{"formula": "ZnCd₂S₃", "sg": "No. 36", "xc": "HSE", "mean atomic volume [Å3/atom]": 23.5}
{"formula": "zinc selenide", "sg": "No. 225", "measured": "ZnSe (F-43m): volume = 22.55 Å³/atom (diffraction)", "xc": "r²SCAN", "mean atomic volume [Å3/atom]": 18.8}
{"formula": "NaPd2Zn3", "sg": "P6/mmm", "xc": "r²SCAN", "mean atomic volume [Å3/atom]": 17.1}
{"formula": "AlGaLi", "sg": "No. 65", "xc": "GGA-PBEsol", "mean atomic volume [Å3/atom]": 15.6}
{"formula": "PaEuS₄", "sg": "No. 141", "xc": "r²SCAN", "mean atomic volume [Å3/atom]": 23.4}
{"formula": "BiIr₂Y₅", "sg": "No. 140", "xc": "r²SCAN", "mean atomic volume [Å3/atom]": 26.0}
{"formula": "Nb₅Te₄", "sg": "No. 87", "measured": "volume = 21.63 Å³/atom (diffraction)", "xc": "r²SCAN+rVV10", "mean atomic volume [Å3/atom]": 21.9}
{"formula": "Rb₃F₅", "sg": "No. 123", "xc": "r²SCAN", "mean atomic volume [Å3/atom]": 21.3}